Compound; Symmetry; System; Method; Result; measured
ordered Zr0.5Ti0.5N; P4/mmm; +1.5% (100) biaxial strain; DFT (PBEsol); "D(E) averaged from about 0.2 eV below to about 0.2 eV above EF 0.417 states/eV per atom; average Fermi velocity 7.266 10⁵ m/s; strain energy per atom 8.175 meV/atom; direction-averaged in-plane stress σip (positive for tension) 7.919 GPa"; -
magnesium zinc chloride (Mg2ZnCl6); C2/m; -; HSE06@PBE; calculated VBM–CBM gap 6.04 eV; -
NiAgCu2 intermetallic; R-3m; -; DFT (PBEsol); volume per atom 12.5 Å³ per atom; -
lanthanum scandium aluminum oxide (LaScAl2O6); I-42m; -; DFT (PBEsol); "mass per unit volume 5.485 g/cm^3; average nearest-neighbor distance ⟨dNN⟩ 1.971 Å; cell length a 5.211 Å; cell length c 7.444 Å; average nearest-neighbor distance at the 8-coordinate Sc site 2.388 Å"; -
21R-SiC; R3m; uniaxial strain ε = -0.75% along [0001]; Vashishta (force field); volume per atom 10.3 Å³ per atom; unstrained SiC (P3m1): volume = 10.33 Å³/atom (diffraction)
CoPt2Cu2 intermetallic; R3m; uniaxial strain ε = +3% along [11-20]; PET-OMat-S (machine-learned potential); "strain energy per atom 7.639 meV/atom; uniaxial stress (tension positive) 5.712 GPa"; -
Fe7Co4Ni3 intermetallic; P4/mmm; uniaxial [001] strain of +2%, laterally clamped; DFT (PBE); "D(E) averaged from about 0.4 eV below to about 0.4 eV above EF 0.940 states/eV per atom; spin polarization near EF -62.15 %; largest single-site spin moment (m_max) 2.815 μ_B; strain energy per atom 3.046 meV/atom; uniaxial stress (tension positive) 4.196 GPa"; -
scandium magnesium oxide (Sc2MgO4); R3m; -; DFT (PBEsol); "lowest zone-center optical phonon frequency (negative if imaginary) 109.4 cm^-1; relative permittivity εr (electronic contribution, averaged over directions) 4.139; direction-averaged n(0) 2.034; signed birefringence (nε − nω) -0.065"; -